First-principles data

1. orthorhombic KLaSn$_2$O$_6$ (Imm2, No. 44): PBEsol+U computed bandgap 1.76 eV
2. gamma-TaNO, -2.4% equibiaxial strain in (001), other strain components zero: r²SCAN mean nearest-neighbour distance 1.917 angstrom, shortest Ta–X distance (X in the first shell) 1.886 angstrom, maximum first-shell Ta–neighbour separation r$_{max}$ 2.255 angstrom
3. Al2PSb (Pmc21): GGA-PBEsol (remark: without LO-TO splitting) ω$_{max}$(Γ) 420 cm-1
4. rhombohedral Lu$_2$InS (R$\bar{3}$m, No. 166): PET-OMat-S (machine-learned potential) compression modulus 72 GPa
5. rhombohedral YAlO$_3$ (R$\bar{3}$, No. 148): PET-OMat-S (machine-learned potential) (remark: without LO-TO splitting) ω$_{max}$(Γ) 675 cm-1
6. rhombohedral Bi$_2$PS (R$\bar{3}$m, No. 166): r²SCAN electronic DOS in a window of about ±0.2 eV centered on the Fermi energy 0.444 states/eV per atom, mean magnitude of the group velocity on the Fermi surface 8.880 10⁵ m/s
7. rhombohedral NbNi$_3$Si$_4$ (R3, No. 146): DFT-LDA (remark: doubtful: it includes the strain energy of another functional's geometry) formation energy -0.41 eV per atom
8. cubic MgInBi (F$\bar{4}$3m, No. 216): PET-OMat-S (machine-learned potential) (remark: without LO-TO splitting) ω$_{max}$(Γ) 189 cm-1
9. tau-MnAl (P4/mmm), -0.8% biaxial strain in the (110) plane: SCAN magnetization M 1.33 μ_B/atom
10. tetragonal AlB$_4$N$_5$ (I$\bar{4}$m2, No. 119): r²SCAN+D3(BJ)-ATM formation energy -1.21 eV per atom
11. orthorhombic Pb$_2$BeS$_3$ (Immm, No. 71): GGA-PBEsol V/N 20.8 Å³ per atom
12. cubic SrMgTi$_2$O$_6$ (Fm$\bar{3}$m, No. 225): LDA+U computed bandgap 1.95 eV
13. tetragonal ScPt$_5$Al$_2$ (I4/mmm, No. 139): HSE C$_{33}$ 293.2 GPa, C$_{44}$ 111.5 GPa, Poisson's ratio (Hill) 0.304, longitudinal sound velocity v$_l$ (polycrystalline) 4.738 km/s, transverse elastic wave velocity in the polycrystal 2.514 km/s, elastic Debye temperature θ$_D$ 339.2 K
14. tetragonal Sr$_2$K$_2$NiO$_2$S$_2$ (I4/mmm, No. 139), at the lattice parameters of Sr$_2$K$_2$NiO$_2$Se$_2$: r²SCAN+rVV10 electronic DOS in a window of about ±0.2 eV centered on the Fermi energy 0.152 states/eV per atom, degree of spin polarisation around E$_F$ -71.86 %, largest atomic spin magnetic moment 1.636 Bohr magnetons
15. Heusler MnFe$_2$Si, -1.5% [001] uniaxial strain: r²SCAN magnetization M 0.75 μ_B/atom; vs lab value: unstrained MnFe2Si (Fm-3m): saturation moment per atom 0.4625 μB (2 K, spontaneous magnetization)
16. monoclinic Ni$_4$Au (C2/m, No. 12): GGA-PBEsol magnetization M 0.49 μ_B/atom
17. rutile-type RuO$_2$: mBEEF V/N 10.4 Å³ per atom; vs lab value: volume 10.45 Å³/atom (diffraction)
18. hexagonal Sr$_3$ZnGe$_3$Si$_2$ (P$\bar{6}$2m, No. 189): HSE electronic DOS in a window of about ±0.2 eV centered on the Fermi energy 0.277 states/eV per atom
19. Heusler MnCo$_2$Ge: HSE V/N 11.8 Å³ per atom
20. trigonal InGa$_2$Al$_3$As$_6$ (P3m1, No. 156), under biaxial strain of +3% in the (0001) plane: HSE V/N 25.0 Å³ per atom
21. rhombohedral SrAsH (R3m, No. 160): GGA-PBEsol (remark: without LO-TO splitting) ω$_{max}$(Γ) 1867 cm-1
22. orthorhombic AgSc$_2$In (Pmmm, No. 47): MACE-MPA-0 (machine-learned potential) V/N 21.5 Å³ per atom
23. cubic LiScC (F$\bar{4}$3m, No. 216), +2% [111] uniaxial strain: DFT-LDA energy difference ΔE with respect to the unstrained lattice 1.874 meV atom⁻¹, σ$_{uniaxial}$ (tensile > 0) 2.575 GPa
24. trigonal Gd$_3$As$_2$Bi (P$\bar{3}$m1, No. 164): HSE computed bandgap 0.00 eV